DFT results

FeCo3 (space group Pm-3m) by GGA-PBE (remark: without LO-TO splitting) → highest phonon wavenumber at q = 0 (without LO–TO splitting) 290 cm⁻¹
Al<sub>3</sub>Te<sub>2</sub>S (space group No. 164) by SevenNet-l3i5 (machine-learned potential) → elastic constant C<sub>44</sub> 40.98 GPa, Poisson's ratio (Hill) 0.272, v<sub>L</sub> (polycrystal) 4.516 km s⁻¹, transverse elastic wave velocity in the polycrystal 2.526 km s⁻¹, Debye characteristic temperature from elastic data 299.6 K
ordered Hg<sub>0.5</sub>Zn<sub>0.5</sub>S (space group No. 160), -2.4% biaxial strain in (11-20), no Poisson relaxation by GGA-PBE → total energy per atom referenced to zero strain 12.41 meV/atom, direction-averaged in-plane stress σ<sub>ip</sub> (positive for tension) -3.701 GPa
SrPbZr<sub>2</sub>O<sub>6</sub> (space group No. 25) by MACE-MPA-0 (machine-learned potential) → lowest optical phonon frequency at Γ (imaginary shown as negative) 50.21 cm⁻¹
tetragonal perovskite SrSnO<sub>3</sub> by LDA → theoretical bandgap 1.8 eV [experimental value: SrSnO3 (Pnma): band gap 4.0 eV (approximate value)]
Li<sub>2</sub>NbBiO<sub>6</sub> (space group No. 146) by GGA-PBEsol → hole effective mass m<sub>h</sub>* harmonically averaged over directions 2.054 mₑ
Ag5In3Sb4 (space group Pmm2), +5.4% shear strain between [001] and [010] by vdW-DF (remark: doubtful) → electronic DOS in a window of about ±0.4 eV centered on the Fermi energy 0.367 states/eV per atom
ordered Cd<sub>0.5</sub>Zn<sub>0.5</sub>Br<sub>2</sub>, 2D form by GGA-PBE → IP 7.1 eV
Cd3STe2 (space group I-4m2), -1% biaxial strain in the (100) plane by Stillinger-Weber (force field) → total energy per atom referenced to zero strain 1.700 meV/atom, direction-averaged in-plane stress σ<sub>ip</sub> (positive for tension) -0.890 GPa
NbN (space group I41md) by PET-MAD-S 1.6 (machine-learned potential) → volume 11 Å³ per atom [experimental value: NbN (Fm-3m): volume 10.47 Å³/atom (diffraction)]
NaLa<sub>2</sub>FeO<sub>6</sub> (space group No. 148), ε<sub>biax</sub> = -1% in the (11-20) plane by GGA-PBEsol (remark: doubtful) → average electron effective mass 1.32 mₑ
Ga<sub>2</sub>AlPAs<sub>2</sub> (space group No. 5) by MACE-MPA-0 (machine-learned potential) (remark: without LO-TO splitting) → highest phonon wavenumber at q = 0 (without LO–TO splitting) 390 cm⁻¹
Ba<sub>2</sub>LaTaO<sub>6</sub> (space group No. 25), pressurized to 2 GPa by r²SCAN (remark: doubtful) → hole effective mass m<sub>h</sub>* harmonically averaged over directions 2.654 mₑ
SrMgI<sub>4</sub> (space group No. 166) by HSE06@PBE → theoretical min. direct gap 3.030 eV
CsYAl8 (space group C2/m) by GGA-PBEsol → electronic DOS in a window of about ±0.2 eV centered on the Fermi energy 0.256 states/eV per atom
antiperovskite Ti<sub>3</sub>TlC by GGA-PBEsol → electronic DOS in a window of about ±0.2 eV centered on the Fermi energy 0.805 states/eV per atom, polarization-averaged intraband plasma energy 2.660 eV, (ρλ)_avg over directions 15.76 10⁻¹⁶ Ω m²
ZrV<sub>2</sub>W<sub>3</sub> (space group No. 65) by SevenNet-l3i5 (machine-learned potential) → bulk modulus 227 GPa
TiBi<sub>2</sub>AlO<sub>6</sub> (space group No. 148), ε<sub>biax</sub> = +1.2% in the (0001) plane by GGA-PBEsol → electronic DOS in a window of about ±0.2 eV centered on the Fermi energy 0.289 states/eV per atom, total energy per atom referenced to zero strain 3.439 meV/atom, direction-averaged in-plane stress σ<sub>ip</sub> (positive for tension) 4.029 GPa
PbSi3C4 (space group P3m1) by GFN1-xTB (tight binding) → bulk modulus 175 GPa
InGa<sub>3</sub>Sb<sub>3</sub>As (space group No. 156) by PET-OMAD-S (machine-learned potential) → volume 29 Å³ per atom
ordered Sn<sub>0.4</sub>Si<sub>0.6</sub>C (space group No. 160), lattice parameters set to Ge<sub>2</sub>Si<sub>3</sub>C<sub>5</sub> values by rev-vdW-DF2 → electronic DOS in a window of about ±0.2 eV centered on the Fermi energy 0.156 states/eV per atom
VW<sub>2</sub>Ge<sub>3</sub>Si<sub>3</sub> (space group No. 107) by MS2 → electronic DOS in a window of about ±0.2 eV centered on the Fermi energy 0.291 states/eV per atom
Ag2Cu2Al (space group R3m), +1.2% uniaxial strain along [0001] by BLYP → volume 16 Å³ per atom
PbCdTe<sub>2</sub> (space group No. 166) by PET-MAD-S 1.6 (machine-learned potential) → lowest optical phonon frequency at Γ (imaginary shown as negative) 29.41 cm⁻¹
Ruddlesden-Popper Sr<sub>2</sub>TiO<sub>4</sub> (space group No. 139) by MACE-MPA-0 (machine-learned potential) → arithmetic mean of the Voigt and Reuss shear moduli 69.58 GPa, polycrystalline Young's modulus (Hill) 175.0 GPa, elastic constant C<sub>11</sub> 223.3 GPa, elastic constant C<sub>12</sub> 62.77 GPa, elastic constant C<sub>13</sub> 76.66 GPa, elastic constant C<sub>33</sub> 203.3 GPa
MnCoNi<sub>2</sub> (space group No. 12) by GGA-PBEsol → electronic DOS in a window of about ±0.2 eV centered on the Fermi energy 1.466 states/eV per atom, average Fermi velocity 2.246 10⁵ m/s, DOS spin polarization near E<sub>F</sub> -24.17 %, max. atomic spin moment m<sub>s</sub> 0.831 μB
ZrSnO<sub>4</sub> (space group No. 5), ε<sub>biax</sub> = +0.5% in the (001) plane by LAK → average electron effective mass 0.68 mₑ
Rb<sub>2</sub>MnHgF<sub>6</sub> (space group No. 225) by GGA-PBEsol → volume 17 Å³ per atom
ordered In<sub>0.5</sub>Al<sub>0.5</sub>As (space group No. 38) by r²SCAN (remark: doubtful) → theoretical bandgap 0.0 eV
rutile SnO<sub>2</sub>, ε<sub>biax</sub> = -1% in the (001) plane by HSEsol → theoretical bandgap 2.3 eV [experimental value: unstrained SnO2 (rutile, P42/mnm): band gap 3.7 eV (0 K)]
NaInBr<sub>4</sub> (space group No. 156), [11-20] axis strained uniaxially by -1% by PBE+D3(BJ) → volume 28 Å³ per atom [experimental value: unstrained NaInBr4 (P212121): volume 32.80 Å³/atom (diffraction)]
ordered Hf<sub>0.5</sub>Ti<sub>0.5</sub>N (space group No. 123) by r²SCAN → Debye characteristic temperature from elastic data 640.3 K